EAM (force field) gives TaMo in Cmmm (+0.75% biaxial strain in the (100) plane) a V/N of 16.8 A^3/atom. GGA-PBEsol gives ordered Ge₀.₅Si₀.₅O₂ in P321 ((0001) plane strained biaxially by -2%) a V/N of 16.2 A^3/atom. DFT-LDA predicts that Al2InGaO6 in P-3m1 has a V/N of 10.0 A^3/atom. In experiments on unstrained GaAs (F-43m), the volume is 22.59 Å³/atom (diffraction). PW91 predicts that wurtzite gallium arsenide (uniaxial [0001] strain of +0.75%) has a V/N of 23.8 A^3/atom. RPBE gives PZT 50/50 in P4mm a V/N of 15.0 A^3/atom. In the lab, unstrained HfGeO4 (I41/a) shows a volume of 10.34 Å³/atom (diffraction). GGA-PBE gives hafnium germanate in Cmmm ((001) plane strained biaxially by -1.5%) a V/N of 11.2 A^3/atom. PET-MAD-S 1.6+D3(BJ) (machine-learned potential) gives ScGa3Al2N6 in P3m1 a V/N of 11.4 A^3/atom. When Sb2SeTe2 (R-3m) is measured, the volume is 30.32 Å³/atom (302 K, diffraction). rev-vdW-DF2 gives tetradymite-type Sb₂SeTe₂ a V/N of 30.8 A^3/atom. PET-OMat-S (machine-learned potential) gives Ru₂PtNiSi₄ in Pm a V/N of 13.7 A^3/atom. MACE-MPA-0 (machine-learned potential) predicts that MgNi2O4 in Fd-3m has a V/N of 10.4 A^3/atom. DFT-LDA predicts that HfZr₂TiSi₄ in Pmm2 (under 4 GPa pressure) has a V/N of 16.0 A^3/atom. PBE+U predicts that Ba₄Cr₃SnO₁₂ in C2/m has a V/N of 13.0 A^3/atom. PW91 gives InGa₂N₂As in P3m1 a V/N of 16.9 A^3/atom. GGA-PBE predicts that PbTi₂SnS₆ in P4/mmm has a V/N of 21.5 A^3/atom. Experimentally, unstrained LiBGeO4 (I-4) has a volume of 9.99 Å³/atom (diffraction). GGA-PBEsol gives LiBGeO₄ in I-4 ((001) plane strained biaxially by -1.2%) a V/N of 9.9 A^3/atom. Measurements on ZrIr2 (Fd-3m) find a volume of 16.61 Å³/atom (diffraction). r²SCAN predicts that ZrIr2 in Fd-3m has a V/N of 16.8 A^3/atom. In the lab, LiAs (P21/c) shows a volume of 18.01 Å³/atom (diffraction). PET-OMAD-S (machine-learned potential) predicts that lithium monoarsenide in P6₃/mmc has a V/N of 15.9 A^3/atom. In experiments on PbTiO3 (P4mm), the volume is 12.68 Å³/atom (298 K, diffraction). revTPSS gives cubic perovskite lead titanate a V/N of 12.2 A^3/atom. GGA-PBEsol predicts that FeCoNi₂ in Pmm2 ((010) plane strained biaxially by +1.6%) has a V/N of 10.7 A^3/atom. rSCAN predicts that ordered InAs₀.₅Sb₀.₅ in P-4m2 (under 3 GPa pressure) has a V/N of 30.1 A^3/atom. SevenNet-0 (machine-learned potential) predicts that GeCd₂Zn₅O₈ in P3m1 has a V/N of 13.9 A^3/atom. r²SCAN gives AuGaSbCl in R3m (under 1.5 GPa pressure) a V/N of 23.7 A^3/atom. GGA-PBEsol predicts that TaNbTe8 in P422 has a V/N of 29.9 A^3/atom. vdW-DF-cx gives FeB3N4 in P-6m2 (at 0.5 GPa) a V/N of 9.5 A^3/atom. PET-MAD-S 1.6 (machine-learned potential) predicts that bismuth oxytelluride in I4/mmm has a V/N of 20.3 A^3/atom. When CoSi2 (Fm-3m) is measured, the volume is 12.87 Å³/atom (diffraction). GFN1-xTB (tight binding) predicts that cobalt disilicide in I4/mmm has a V/N of 12.9 A^3/atom. In experiments on Cr2F5 (C2/c), the volume is 12.85 Å³/atom (diffraction). DFT-LDA predicts that chromium(II,III) fluoride in C2/c has a V/N of 11.7 A^3/atom. Measurements on ZrC (Fm-3m) find a volume of 12.98 Å³/atom (298 K, diffraction). PW91 gives rock-salt ZrC in Fm-3m a V/N of 13.0 A^3/atom. r²SCAN predicts that Hf₃Nb₂S₁₀ in I4/mmm has a V/N of 19.3 A^3/atom. Measurements on NaPb3 (Pm-3m) find a volume of 29.13 Å³/atom (diffraction). SCAN predicts that Cu3Au-type NaPb₃ has a V/N of 28.6 A^3/atom. r²SCAN gives wurtzite gallium bismuthide a V/N of 32.1 A^3/atom. PET-OMat-S (machine-learned potential) gives P₂WO₈ in Pnnm a V/N of 14.1 A^3/atom.